When cubic tin phosphide Sn$_{3}$P$_{4}$ in P$\bar{4}$3m, cubic is calculated with HSEsol, the calculated band gap is 1.4 eV.

We ran GGA-PBEsol on trigonal Ag$_{3}$CuAl$_{6}$ intermetallic in P$\bar{3}$m1, trigonal and found that its calculated band gap is 0.0 eV.

When orthorhombic strontium zirconium oxide SrZrO$_{3}$ in Pnma, orthorhombic (under biaxial strain of +2% in the (001) plane) is calculated with evGW0@r2SCAN, the calculated band gap is 5.5 eV.

When orthorhombic Cs$_{2}$SiP$_{2}$ in Ibam, orthorhombic (using the Cs$_{2}$GeP$_{2}$ cell parameters) is calculated with DD-r2SCANH+SOC, the calculated band gap is 2.6 eV.

When hexagonal potassium silver fluoride KAgF$_{2}$ in P6$_{3}$/mmc, hexagonal (under biaxial strain of -1.5% in the (11$\bar{2}$0) plane) is calculated with HSE, the calculated band gap is 3.6 eV.

When NaBZrO4 in I-4 is calculated with HSE, the calculated band gap is 5.9 eV.

We ran evGW0@r2SCAN on orthorhombic B$_{3}$N$_{2}$P in Imm2, orthorhombic (under biaxial strain of +1.2% in the (100) plane) and found that its calculated band gap is 1.7 eV.

We ran r²SCAN on tetragonal YAlSbAsO$_{8}$ in I$\bar{4}$m2, tetragonal (using the YScSbAsO$_{8}$ cell parameters) and found that its calculated band gap is 2.1 eV.

We ran GGA-PBEsol on orthorhombic B$_{3}$AlP$_{3}$As in Amm2, orthorhombic (3 GPa) and found that its calculated band gap is 0.0 eV.

We ran LAK on monoclinic GaAlB$_{2}$N$_{4}$ in Pm, monoclinic (under biaxial strain of +3% in the (010) plane, other dimensions fixed) and found that its calculated band gap is 4.1 eV.

Experimentally, NbRh (phase not stated) has a band gap of 0 eV (a metal, no gap). We ran optB86b-vdW on monoclinic NbRh intermetallic in P2$_{1}$/m, monoclinic and found that its calculated band gap is 0.0 eV.

We ran r²SCAN on trigonal barium gallium arsenide BaGaAs in P3m1, trigonal (using the BaGaSb cell parameters) and found that its calculated band gap is 0.5 eV.

We ran evGW0@PBEsol on cubic ordered AgI$_{0.25}$Cl$_{0.75}$ in Pm$\bar{3}$m, cubic and found that its calculated band gap is 1.9 eV.

In the lab, unstrained Ni (Fm-3m) shows a band gap of 0 eV (a metal, no gap). We ran HSE12 on hcp Ni (sheared by +4.5% between the [1$\bar{1}$00] and [11$\bar{2}$0] axes) and found that its calculated band gap is 0.0 eV.

We ran HSE on tetragonal YW$_{2}$Si$_{2}$C in P4/mmm, tetragonal and found that its calculated band gap is 0.0 eV.

When rhombohedral lanthanum platinum telluride La$_{2}$PtTe in R$\bar{3}$m, rhombohedral is calculated with HISS, the calculated band gap is 0.0 eV.

We ran DFT-LDA on Au2AsPSe8 in P1 and found that its calculated band gap is 0.5 eV.

We ran GGA-PBEsol on triclinic Zn$_{2}$SnSiBiAs$_{3}$ in P1, triclinic (remark: doubtful: the gap is so narrow that the bands may be crossed or inverted) and found that its calculated band gap is 0.1 eV.

When tetragonal tungsten ruthenium silicide WRu$_{3}$Si$_{2}$ in P4/mmm, tetragonal is calculated with HISS, the calculated band gap is 0.0 eV.

When AgAlTe2 (chalcopyrite, I-42d) at ambient pressure is measured, the band gap is 2.27 eV (300 K). When chalcopyrite AgAlTe$_{2}$ (8 GPa) is calculated with GLLB-SC, the calculated band gap is 2.8 eV.

We ran HSEsol on tetragonal Ta$_{3}$Nb$_{4}$ intermetallic in I4/mmm, tetragonal (under biaxial strain of -1.5% in the (110) plane) and found that its calculated band gap is 0.0 eV.

We ran evGW@r2SCAN on Rb2AgCl7 in I4/mmm and found that its calculated band gap is 2.8 eV.

We ran TM on NbReMo2Se8 in Pmm2 (+3% biaxial strain in the (010) plane) and found that its calculated band gap is 0.0 eV.

When monoclinic MnFePt$_{4}$Ni$_{4}$ intermetallic in P2/m, monoclinic is calculated with OFR2 (remark: not the ground state), the calculated band gap is 0.0 eV.

We ran HSE on tetragonal hafnium palladium nickel germanide HfPdNi$_{2}$Ge$_{2}$ in P4mm, tetragonal (under biaxial strain of +2% in the (001) plane) and found that its calculated band gap is 0.0 eV.

We ran HISS on Ni3In2Sn in P6/mmm and found that its calculated band gap is 0.0 eV.

We ran HSE on AgSn2 in Fm-3m (+0.8% biaxial strain in the (111) plane) and found that its calculated band gap is 0.0 eV.

When orthorhombic ordered Rb$_{0.5}$Li$_{0.5}$Br in Immm, orthorhombic (-0.75% [100] uniaxial strain) is calculated with HSE, the calculated band gap is 5.4 eV.

When tetragonal Rb$_{2}$MoOBr$_{5}$ in I4mm, tetragonal is calculated with GGA-PBEsol, the calculated band gap is 0.4 eV.

When rhombohedral calcium mercury zinc selenide Ca$_{2}$HgZnSe$_{4}$ in R3m, rhombohedral (using the Ca$_{2}$HgZnS$_{4}$ cell parameters) is calculated with vdW-DF2, the calculated band gap is 0.6 eV.

We ran HSE on Mg3Hf2TiIr3Ga3 in Imm2 and found that its calculated band gap is 1.5 eV.

We ran HISS on tetragonal Y$_{2}$ZnNiB$_{2}$N$_{2}$ in P$\bar{4}$m2, tetragonal and found that its calculated band gap is 0.0 eV.